Simulation summary

compound  space group  case  experiment  functional  V/N [Å^3/atom]
wurtzite AlN  No. 186  -  volume = 10.43 Å³/atom (diffraction)  PBE  10.7
monoclinic Cu3In2GaO6  No. 12  -  -  PBEsol  12.7
hexagonal TiWCo6  No. 187  -  -  EAM (force field)  12.4
RuO2  P42/mnm  -  volume = 10.45 Å³/atom (diffraction)  PBE  10.8
tetragonal LaAlGe  No. 109  external pressure of 1.5 GPa  LaAlGe (I41md) at ambient pressure: volume = 23.23 Å³/atom (diffraction)  PBE+D3(BJ)  22.4
cubic Ag2O  -  external pressure of 6 GPa  Ag2O (Pn-3m) at ambient pressure: volume = 17.50 Å³/atom (diffraction)  WC  16.6
rock-salt SnTe  -  -  volume = 31.11 Å³/atom (diffraction)  PBE  32.7
zinc-blende AlAs  F-43m  at 2 GPa  AlAs (F-43m) at ambient pressure: volume = 22.67 Å³/atom (diffraction)  PET-MAD-S 1.6+D3(BJ) (machine-learned potential)  22.0
tetragonal B2PN  No. 115  -  -  PBEsol  8.6
rock-salt CaS  Fm-3m  +0.8% biaxial strain in the (111) plane  unstrained CaS (Fm-3m): volume = 23.03 Å³/atom (diffraction)  PBEsol  22.7
cubic ordered K0.75Na0.25Cl  No. 221  -  -  PBEsol  28.5
rock-salt CaTe  Fm-3m  -  volume = 31.93 Å³/atom (diffraction)  revPBE+D3(BJ)  30.5
rhombohedral YTl  No. 166  -  YTl (Pm-3m): volume = 26.39 Å³/atom (diffraction)  optB88-vdW  27.3
cubic YPtSb  No. 216  external pressure of 0.5 GPa  YPtSb (F-43m) at ambient pressure: volume = 23.05 Å³/atom (diffraction)  PBEsol  23.1
rhombohedral InBNP  No. 160  -  -  SCAN  13.8
rhombohedral K4HgP2  No. 166  -  volume = 35.78 Å³/atom (diffraction)  PBEsol  34.9